{"formula": "MoTe₂", "case": "freestanding sheet, -1% in-plane uniaxial strain perpendicular to the shortest lattice vector", "xc": "LDA", "remark": "doubtful", "electronic DOS in a window of about ±0.2 eV centered on the Fermi energy [states/eV per atom]": 0.182}
{"formula": "MgTa₂O₆", "sg": "P4₂/mnm", "case": "pressurized to 12 GPa", "expt.": "MgTa2O6 (tri-rutile, P42/mnm) at ambient pressure: a = 4.719, c = 9.2 Å (powder, diffraction)", "xc": "PBEsol", "length of lattice vector a [Å]": 4.629, "lattice constant c [Å]": 9.058, "density ρ [g/cm3]": 8.251, "average nearest-neighbor distance [Å]": 1.968, "shortest Ta–neighbor distance in the first coordination shell [Å]": 1.959, "longest Ta–X distance (X = first-shell neighbor) [Å]": 1.976}
{"formula": "MgZnTe2", "sg": "P3m1", "case": "-1.2% biaxial strain in the (0001) plane", "xc": "GLLB-SC", "orientationally averaged effective hole mass (harmonic average) [mₑ]": 0.362}
{"formula": "CaPbTe₂", "sg": "P4/mmm", "xc": "PBE", "density ρ [g/cm3]": 6.093, "average nearest-neighbor distance [Å]": 3.243, "length of lattice vector a [Å]": 4.594, "lattice constant c [Å]": 6.487, "mean distance d_avg of the 6 nearest atoms from the Te site [Å]": 3.247}
{"formula": "RuFe₂Pt", "sg": "P4/mmm", "xc": "PET-OMat-S (machine-learned potential)", "ΔE_f [eV atom⁻¹]": 0.0}
{"formula": "GaAlB2N4", "sg": "Cm", "case": "-1% biaxial strain in the (100) plane", "xc": "LDA", "CBM effective mass [mₑ]": 0.62}
{"formula": "AuGaSeTe", "sg": "I212121", "xc": "r2SCAN", "volume [Å^3/atom]": 27}
{"formula": "antifluorite Li₂S", "case": "(001)-plane biaxial strain: +2%, cell clamped out of plane", "xc": "WC", "E_strain [meV atom⁻¹]": 3.767, "direction-averaged in-plane stress σ_ip (positive for tension) [GPa]": 1.873}
{"formula": "MgCdSn2O6", "sg": "Pmn21", "case": "-1.5% biaxial strain in the (001) plane", "xc": "LDA", "calculated band gap [eV]": 1.5}
{"formula": "NaAg", "sg": "Fd3̄m", "case": "keeping the NaIn lattice", "xc": "LDA", "calculated band gap [eV]": 0.0}
{"formula": "SrAu5", "sg": "P6/mmm", "case": "+0.75% uniaxial strain along [0001]", "xc": "PET-OMat-S (machine-learned potential)", "remark": "without LO-TO splitting", "top zone-centre optical mode [cm-1]": 161}
{"formula": "ordered W₀.₅Mo₀.₅S₂", "case": "freestanding sheet, +2% in-plane uniaxial strain perpendicular to the shortest lattice vector", "xc": "HSE03", "calculated lowest direct bandgap [eV]": 2.091}
{"formula": "In₂AlN₃", "sg": "Imm2", "case": "-1.2% uniaxial deformation along [001]", "xc": "PBEsol", "frequency of the lowest Γ-point optical mode (negative values denote imaginary frequencies) [cm-1]": 109.2}
{"formula": "CoPd", "sg": "P3m1", "case": "-1.2% uniaxial strain along [0001]", "xc": "EAM (force field)", "volume [Å^3/atom]": 13}
{"formula": "LiLu₄InS₈", "sg": "F4̄3m", "xc": "PBE+rVV10L", "volume [Å^3/atom]": 24}
{"formula": "rock salt KI", "case": "pressurized to 4.5 GPa", "expt.": "KI (Fm-3m) at ambient pressure: volume = 44.09 Å³/atom (diffraction)", "xc": "PET-OMat-S (machine-learned potential)", "volume [Å^3/atom]": 37}
{"formula": "Cu2C", "sg": "Pnnm", "xc": "PET-MAD-S 1.6 (machine-learned potential)", "remark": "doubtful: it relaxed to a cell whose proportions differ from the given one's by over 8%", "ΔE_f [eV atom⁻¹]": 0.8}
{"formula": "BeMg₃Hg₃Se₇", "sg": "R3m", "case": "keeping the BeMg₃Hg₃S₇ lattice", "xc": "LDA", "calculated band gap [eV]": 0.3}
{"formula": "W2F5", "sg": "P4/mmm", "xc": "PBE", "electronic DOS in a window of about ±0.4 eV centered on the Fermi energy [states/eV per atom]": 0.796}
{"formula": "W₃MoS₂Se₆", "sg": "Pm", "case": "+3% uniaxial deformation along [010]", "xc": "LDA", "volume [Å^3/atom]": 20}
{"formula": "KVW2O9", "sg": "Cmmm", "xc": "PBE+U", "volume [Å^3/atom]": 14}
{"formula": "B1 AlSb", "xc": "r2SCAN", "electronic DOS in a window of about ±0.2 eV centered on the Fermi energy [states/eV per atom]": 0.540, "mean Fermi speed [10⁵ m/s]": 8.820}
{"formula": "CuTlO2", "sg": "R-3m", "case": "on the lattice of NaTlO2", "xc": "PBEsol", "average nearest-neighbor distance [Å]": 2.300, "mean distance d_avg of the 6 nearest atoms from the Cu site [Å]": 2.204}
{"formula": "hcp Tc", "sg": "P63/mmc", "xc": "AM05", "basal-plane ρλ [10⁻¹⁶ Ω m²]": 5.449, "ρ × λ parallel to the c axis [10⁻¹⁶ Ω m²]": 3.798}